First-principles data

We ran DFT (PBE) on Li2TaNbO6 [R3] (+1.2% biaxial strain in the (0001) plane) and found that its average volume per atom is 11.7 Å³/atom.

We ran LDA (VWN) on Ru2Ni [P63/mmc, hexagonal] and found that its electronic DOS in a window of about ±0.2 eV centered on the Fermi energy is 1.119 states/eV per atom.

We ran PET-OMat-S (machine-learned potential) on Pb6W2O10Br3Cl [Amm2] (+2% uniaxial strain along [001], other dimensions held) and found that its strain-induced change in total energy is 1.064 meV per atom and its uniaxial stress (tension positive) is 0.810 GPa.

When beta-Si3N4 (10 GPa) is calculated with DFT (PBEsol), the average volume per atom is 10.1 Å³/atom. When Si3N4 (P63/m) at ambient pressure is measured, the volume is 10.39 Å³/atom (200 K, diffraction).

When Ni3Cu4 [C2/m] (+1.5% uniaxial strain along [010]) is calculated with DFT (PBEsol), the maximum site-projected spin moment is 0.101 Bohr magnetons, the strain-induced change in total energy is 1.307 meV per atom and the uniaxial stress (tension positive) is 2.748 GPa.

When CsLiTa2O6 [R3m, rhombohedral] is calculated with DFT (PBE), the average volume per atom is 13.8 Å³/atom.

We ran DFT (PBE) on NdNiGe4 [Cmmm, orthorhombic] and found that its average volume per atom is 19.6 Å³/atom.

We ran DFT (PBEsol) on t-ZrO2 (under biaxial strain of -1% in the (001) plane) and found that its lowest optical phonon frequency at Γ (imaginary shown as negative) is 136.8 cm-1, its mean high-frequency relative permittivity is 5.584, its orientationally averaged refractive index in the long-wavelength limit is 2.363 and its birefringence (ne − no) is -0.102. In the lab, ZrO2 (tetragonal, P42/nmc) shows a refractive index of 2.05 (film, visible region, approximate). In the lab, unstrained ZrO2 (baddeleyite, P21/c) shows a size of the birefringence of 0.07 (greatest minus least index). In the lab, unstrained ZrO2 (tetragonal, P42/nmc) shows an electronic permittivity of 4.9 (average over directions).

We ran DFT (PBEsol) on ThRu2Ge2 [I4/mmm, tetragonal] (-0.8% uniaxial strain parallel to [110]) (remark: without LO-TO splitting) and found that its maximum zone-center phonon frequency (no LO-TO splitting) is 294 cm-1.

When Zr2Fe [I4/mcm, tetragonal] (+1.5% uniaxial strain parallel to [100]) is calculated with r2SCAN meta-GGA, the lowest optical phonon frequency at Γ (imaginary shown as negative) is 78.14 cm-1.

When ZrMoC2 [R-3m, rhombohedral] (9 GPa) is calculated with DFT (PBE), the lattice parameter a is 3.156 Å, the cell length c is 15.51 Å, the ρ_calc is 7.862 g/cc and the avg. NN distance rNN is 2.213 Å.

We ran DFT (PBEsol) on InFeNP [Pmm2, orthorhombic] (under biaxial strain of +3% in the (001) plane) and found that its lattice parameter a is 3.497 Å, its b-axis length is 3.678 Å, its cell length c is 4.816 Å, its ρ_calc is 5.782 g/cc, its avg. NN distance rNN is 2.034 Å and its shortest Fe–neighbor distance in the first coordination shell is 1.875 Å.

When ScMn6Sn6 [P6/mmm, hexagonal] (FM) is calculated with DFT (PBE), the total magnetic moment per atom is 0.99 μ_B/atom.

We ran revPBE on PdAgCu2 [P4/mmm] (on the lattice of AuAgCu2) and found that its electronic DOS in a window of about ±0.2 eV centered on the Fermi energy is 0.303 states/eV per atom.

We ran DFT (PBE) on Bi3AlO6 [R3] (-3% biaxial strain in the (0001) plane) and found that its theoretical bandgap energy is 2.47 eV.

We ran MACE-MPA-0 (machine-learned potential) on Y4AgHg2Ga [R-3m, rhombohedral] and found that its G_VRH is 24.57 GPa, its Young's modulus E in the Hill approximation is 65.16 GPa, its C11 is 101.5 GPa, its C12 is 46.45 GPa, its C13 is 39.51 GPa and its C33 is 108.4 GPa.

We ran SevenNet-0 (machine-learned potential) on monoclinic WO3 [P21/c, monoclinic] (uniaxial [001] strain of +1.6%, laterally clamped) and found that its strain-induced change in total energy is 1.904 meV per atom and its uniaxial stress (tension positive) is 2.582 GPa.

We ran r2SCAN meta-GGA on Th2BiPTe2 [P-4m2, tetragonal] and found that its average volume per atom is 28.9 Å³/atom.

When cuprite Cu2O (under biaxial strain of +2.4% in the (001) plane) is calculated with MACE-MPA-0 (machine-learned potential), the lowest optical phonon frequency at Γ (imaginary shown as negative) is 51.23 cm-1.

When TaCoMo [P3m1, trigonal] is calculated with DFT (PBE), the total magnetic moment per atom is 0.68 μ_B/atom.

We ran DFT (PBEsol) on FePtNi [P3m1, trigonal] (under biaxial strain of -1.5% in the (0001) plane) and found that its electronic DOS in a window of about ±0.2 eV centered on the Fermi energy is 0.828 states/eV per atom, its average Fermi velocity is 4.211 10⁵ m/s, its near-EF spin polarization is -56.87 % and its maximum site-projected spin moment is 2.810 Bohr magnetons.

We ran DFT (PBE) on In4GaP2As3 [R3m, rhombohedral] and found that its formation energy is -0.25 eV per atom.

When 1T-SnSe2 [P-3m1, trigonal] is calculated with CHGNet 0.3.0+D3(BJ) (machine-learned potential), the average volume per atom is 24.6 Å³/atom. In the lab, it shows a volume of 25.74 Å³/atom (diffraction).

When InGa3Te2Se2 [P3m1] (+2% uniaxial strain along [0001], other dimensions held) is calculated with HSE06@PBE, the theoretical Eg^dir is 0.458 eV.